Computed values

| formula | symmetry | case | method | remark | result | lab value |
|---|---|---|---|---|---|---|
| In₆P₃As₂Sb | P4̄m2 | neutral In self-interstitial, periodic cell with 24 atoms | LDA | - | calculated gap between filled and empty levels 0.000 eV | - |
| LiMgVO4 | Cmcm | neutral Mg-on-V antisite, 28-atom cell | PBEsol+U | - | largest spin moment on one atom 0.723 μB | - |
| Nb₄Hf₂B₃C₂ | C2 | - | PBE | - | density 8.898 g/cm³; mean distance to the nearest neighbour 2.232 Å; lattice constant a 5.669 Å; lattice constant b 9.756 Å; lattice constant c 5.643 Å; β of the conventional cell 110.1 ° | - |
| marcasite-type copper diselenide | - | - | PBEsol | - | lattice constant a 4.987 Å; lattice constant b 6.106 Å; lattice constant c 3.727 Å; density 6.481 g/cm³; mean distance to the nearest neighbour 2.415 Å; shortest distance between two atoms 2.363 Å | a = 5.023, b = 6.196, c = 3.747 Å (on the paper's own axes) |
| Pt₃SnS₂Se₆ | P3m1 | neutral Se-site vacancy (site 5 of 6), periodic cell with 36 atoms | optB88-vdW | - | density of states within about 0.4 eV of the Fermi level 0.203 states/eV per atom | - |
| Mg₃CdSeTe₃ | Pmm2 | In on the Mg site (next to 1 Se and 3 Te), 1 in every 12 substituted | PBEsol | doubtful: the moment doesn't fit the electron count, so bands are partly filled on this k-mesh | calculated widest gap near the Fermi level 1.271 eV; calculated gap between filled and empty levels 0.000 eV | - |
| Nb₂TaZrN₄ | P3m1 | - | PBEsol | - | density of states within about 0.2 eV of the Fermi level 0.204 states/eV per atom; shear modulus (Hill average) 200.7 GPa; Young's modulus (Hill average) 499.3 GPa; elastic constant C11 604.4 GPa; elastic constant C12 199.2 GPa; elastic constant C13 166.3 GPa | - |
| Si₂CGe(100) | Pmn2₁ | 6.8 Å thick layer | PBEsol | - | mean distance to the nearest neighbour 1.981 Å; distance between the film's outermost nuclei 6.199 Å; shortest distance between two atoms 1.809 Å | - |
| ordered HfS₀.₅Se₁.₅ | Pm | 2D form, number of layers: 2 | r2SCAN+D3(BJ) | doubtful | ionization energy 5.9 eV | - |
| NbTa₂Si₆ | - | (001) slab, film thickness ca. 13 Å, {0001} surface in the underlying hexagonal setting, Hf substitution at the outermost Ta positions | PBE | - | work function 3.5 eV | - |
| dicadmium stannate (Cd₂SnO₄) | - | (010) slab, roughly 10 angstroms thick | PBE | - | ionization energy 5.9 eV | - |
| ordered Zr₀.₅Ti₀.₅C(112̄0) | R3̄m | 8.0 Å thick layer | PBEsol | - | surface energy 3.6 J/m2 | - |
| Ga₃As₂Sb | P3m1 | Sn on the Ga site (site 1 of 6), doped with 5.56% tin | r2SCAN | - | calculated gap between filled and empty levels 0.000 eV | - |
| InScYN₃ | Imm2 | Ti on the In site, 1 in every 9 substituted | r2SCAN | - | calculated widest gap near the Fermi level 1.509 eV; calculated gap between filled and empty levels 0.000 eV | - |
| yttrium monoselenide (YSe) | I4/mmm | Cl on the Se site, biaxial ε∥ = -2.4% on (001), doping level 1/16 | PET-OMat-S (machine-learned potential) | - | substitution energy 0.9 eV | - |
| AgAuNi₂(010) | C2/m | 5.5 Å thick layer | LDA | - | net magnetic moment 0.3 μB/atom | - |
| Mo₅W₂ | R3̄m | - | PBEsol | - | lattice constant a 4.430 Å; lattice constant c 19.02 Å; density 13.06 g/cm³; mean distance to the nearest neighbour 2.713 Å; shortest distance between two atoms 2.712 Å | - |
| ZrHfSiGeO₈ | P2 | - | PBE | - | volume 12 Å³/atom | - |
| CdPb₃SeTe₃ | Pmmm | - | MACE-MPA-0 (machine-learned potential) | - | volume 32 Å³/atom | - |
| Zr₂HfN₃(010) | C2/m | 9.6 Å thick layer | r2SCAN | - | work function 2.9 eV | - |
| alpha-quartz germanium oxide(0001) | - | 5.7 Å thick layer | PBEsol | - | electron affinity 6.2 eV | - |
| PtIrSi₂ | - | (100) slab, ~7 Å thick, indexed on the ordered crystal's axes | r2SCAN | - | work function 5.0 eV | - |
| GaScO₃(100) | C2/m | 6.3 Å thick layer | PBE | - | electron affinity 3.1 eV | - |
| Ni2GeSi | Pmn21 | (010) surface, 16.0 Å film | PBE | - | work function 4.6 eV | - |